Formula & Symmetry & System & Method & Remark & Result & experiment \\
\hline
hexagonal C$_{6}$Fe$_{2}$Y & P6/mmm & fixed YFe$_{2}$O$_{6}$ cell & optB88-vdW+U+SOC & - & N(E) within ~0.2 eV of E$_{F}$ 0.363 states/eV per atom; largest on-site spin moment 3.458 Bohr magnetons; largest magnitude of the atomic orbital moment μ$_{L}$ 0.072 Bohr magnetons & - \\
orthorhombic PSiZr$_{3}$ & Cmcm & - & DFT (PBEsol) & - & V/N 19.2 A^3/atom & - \\
tetragonal AlPd$_{7}$ & I4/mmm & +0.8% (001) biaxial strain & DFT (PBEsol) & - & V/N 14.4 A^3/atom & - \\
rhombohedral cadmium hafnate (CdHfO$_{3}$) & R-3 & 6 GPa & HSEsol & - & theoretical E$_{g}$ 4.68 eV & - \\
cubic CuTi$_{3}$ & Pm-3m & -0.5% (110) biaxial strain & DFT (PBEsol) & - & mass density 5.737 g/cm3; average distance from each atom to its closest neighbor 2.756 angstrom; minimum distance from Ti to its nearest neighbors 2.756 angstrom; distance from Ti to its farthest first-shell neighbor 2.791 angstrom & - \\
Mn2PtAl3 & Pmmm & spins parallel & DFT (PBEsol) & - & total magnetic moment per atom 0.49 μ_B/atom & - \\
monoclinic AgInSn$_{2}$Te$_{4}$ & P2/m & +1.5% (100) biaxial strain & PET-OMAD-S (machine-learned potential) & - & V/N 28.6 A^3/atom & - \\
cubic Cr$_{5}$MgS$_{8}$ & F-43m & - & DFT (LDA) & - & total magnetic moment per atom 1.13 μ_B/atom & - \\
Lu2S3 & R-3m & - & PBE0 & - & onset of the high-absorption region (α ≥ 10/μm) 4.457 eV; reflectance at 589 nm 16.11 %; refractive index at 589 nm 2.341; extinction coefficient at 589 nm 0.000; refractive index at 193 nm 2.929; extinction coefficient at 193 nm 1.667 & - \\
orthorhombic C$_{8}$H$_{6}$Cl$_{2}$N$_{2}$ & Pca2$_{1}$ & - & MS-PBEl & doubtful: it includes the strain energy of another functional's geometry & formation energy per atom -0.07 eV per atom & - \\
D03 AlCu$_{3}$ & - & ε_[111] = +1%, uniaxial & EAM (force field) & - & V/N 11.3 A^3/atom & - \\
Hf3NbO8 & Cmmm & +4.5% uniaxial strain along [010] & optB88-vdW & - & N(E) within ~0.4 eV of E$_{F}$ 0.400 states/eV per atom & - \\
cubic iron monoaluminide (FeAl) & Pm-3m & - & DFT (PBEsol) & - & formation energy per atom -0.34 eV per atom & formation enthalpy -12.2 kcal/mol (B2) \\
trigonal GaIn$_{2}$La$_{3}$ & P-3m1 & +1.6% (11-20) biaxial strain & r2SCAN+rVV10 & - & V/N 29.8 A^3/atom & - \\
monoclinic BiCl$_{6}$Cr & C2 & fixed BiCrBr$_{6}$ cell & DD-RSH-CAM & - & total magnetic moment per atom 0.38 μ_B/atom & - \\
tetragonal AlMg$_{2}$Ti & P4/mmm & - & DFT (r2SCAN) & - & K$_{0}$ 75 GPa & - \\
rhombohedral silver antimony telluride (AgSbTe$_{2}$) & R-3m & - & WC & - & K$_{0}$ 67 GPa & AgSbTe2 (rocksalt (B1), disordered Ag/Sb, Fm-3m): bulk modulus 45 GPa (powder, 300 K, high-pressure X-ray diffraction) \\
tetragonal GaHgTe$_{2}$ & I4/mcm & - & optB86b-vdW & - & formation energy per atom -0.11 eV per atom & - \\
Cu2BiScSe4 & Pmm2 & - & hybrid DFT (HSE06) & - & mass density 5.487 g/cm3; average distance from each atom to its closest neighbor 2.525 angstrom & - \\
rhombohedral AsInS$_{2}$ & R-3m & - & MACE-MPA-0 (machine-learned potential) & - & K$_{0}$ 65 GPa & - \\
orthorhombic GaNSn$_{3}$ & Cmcm & - & hybrid DFT (HSE06) & - & theoretical E$_{g}$ 0.00 eV & - \\
trigonal BaEuIrZn$_{6}$ & P3m1 & - & BEEF-vdW & - & N(E) within ~0.2 eV of E$_{F}$ 0.583 states/eV per atom; spin polarisation near the Fermi level 17.86 %; largest on-site spin moment 6.583 Bohr magnetons & - \\
rhombohedral Ag$_{2}$MnO$_{6}$W & R3 & - & DFT (r2SCAN) & - & formation energy per atom -1.59 eV per atom & - \\
tetragonal Hg$_{3}$Mg$_{2}$Se$_{5}$ & I-4m2 & - & DFT (PBEsol) & - & V/N 27.8 A^3/atom & - \\
rhombohedral CaCu$_{4}$In$_{2}$Sn & R-3m & - & HSE03 & - & V/N 20.0 A^3/atom & - \\
rhombohedral F$_{6}$HfMn & R-3 & - & vdW-DF-cx & doubtful & reciprocal of the direction-averaged inverse hole effective mass 1.819 m_e & - \\
Hf8Pt & I4/mmm & - & SCAN+rVV10 & - & N(E) within ~0.2 eV of E$_{F}$ 1.389 states/eV per atom & - \\
orthorhombic As$_{2}$GaIn$_{3}$Sb$_{2}$ & Pmm2 & - & PET-OMat-S (machine-learned potential) & - & K$_{0}$ 44 GPa & - \\
cubic AgCo$_{2}$Nb & Pm-3m & - & DFT (r2SCAN) & - & V/N 13.8 A^3/atom & - \\
C2H8BrN & C2/m & - & rVV10 & - & reciprocal of the direction-averaged inverse hole effective mass 1.985 m_e & - \\
RbKH2S2O6 & P1 & -3% uniaxial strain along [001] & DFT (PBEsol) & - & V/N 13.9 A^3/atom & - \\
TiPt3Li2 & Cmmm & on the lattice of TiPt3Au2 & HISS+SOC & - & theoretical E$_{g}$ 0.00 eV & - \\